Calculated properties

| Compound | Symmetry | System | Functional | Remark | Result | experiment |
|---|---|---|---|---|---|---|
| Al2S2IBr | Cm | +3.6% shear strain between [010] and [100] | HSE06+D3 | - | lowest optical phonon at the zone centre (negative if imaginary) 33.85 cm⁻¹ | - |
| CsHS | R3m | - | r2SCAN+SOC | - | volume 31.1 Å³ per atom | - |
| PtTi$_{2}$N | R$\bar{3}$m, #166 | on the lattice of Ti2RhN | WC | - | density of states within about 0.2 eV of the Fermi level 0.569 states/eV per atom; mean Fermi velocity 3.430 10⁵ m/s | - |
| BiLi$_{2}$Rb$_{4}$Sb | Amm2, #38 | +3% uniaxial strain along [001] | HSE06 | - | lowest optical phonon at the zone centre (negative if imaginary) 42.05 cm⁻¹ | - |
| ZnLiRbO$_{2}$ | I$\bar{4}$m2, #119 | - | HSE06 | - | theoretical band gap 3.91 eV | - |
| Ge$_{5}$C$_{3}$ | I$\bar{4}$2m, #121 | - | GFN1-xTB (tight binding) | - | transverse speed of sound in a polycrystal 3.647 km/s; elastic Debye temperature 487.3 K | - |
| AlCuLaSi$_{2}$ | I4mm, #107 | - | r2SCAN+D3(BJ)-ATM | - | volume 18.2 Å³ per atom | - |
| BiSn$_{6}$Au$_{3}$Sb$_{2}$ | C2/m, #12 | - | PBEsol | - | volume 25.5 Å³ per atom | - |
| Ag$_{2}$Pd | P$\bar{3}$m1, #164 | - | r2SCAN | - | lowest optical phonon at the zone centre (negative if imaginary) 68.61 cm⁻¹ | - |
| CsRbAgSb | P21/m | - | B3LYP | - | theoretical smallest direct gap 2.143 eV | - |
| Ga$_{2}$ZnHf | P4/mmm, #123 | - | AM05 | - | volume 15.9 Å³ per atom | - |
| VGeO4 | I-4 | -2% uniaxial strain along [001] | HISS | - | net moment 0.17 μB per atom | - |
| GaLi$_{3}$ | Fm$\bar{3}$m, #225 | at 3 GPa | AM05 | - | volume 14.6 Å³ per atom | - |
| VNb$_{7}$ | I4/mmm, #139 | - | PET-MAD-S 1.6 (machine-learned potential) | without LO-TO splitting | top optical phonon 205 cm⁻¹ | - |
| α-titanium | P6$_{3}$/mmc, #194 | +2% uniaxial strain along [0001] | PBEsol | - | resistivity from phonons at 300 K (in the basal plane) 48.03 μΩ cm; resistivity from phonons at 300 K (along c) 43.93 μΩ cm; electron-phonon coupling constant λ 0.540; electrons' mean free path at 300 K 2.821 nm | unstrained Ti (P63/mmc): resistivity 45.35 μΩ cm (single crystal, in the basal plane, 273 K), electron–phonon coupling constant 0.38 (by McMillan's formula, from Tc and Debye temperature, mu* = 0.13); unstrained Ti (hexagonal, P63/mmc): resistivity 48 μΩ cm (single crystal, along c, 298 K) |
| chalcopyrite copper gallium ditelluride | - | -1.5% uniaxial strain along [110] | PBEsol+D3(BJ) | - | volume 25.7 Å³ per atom | - |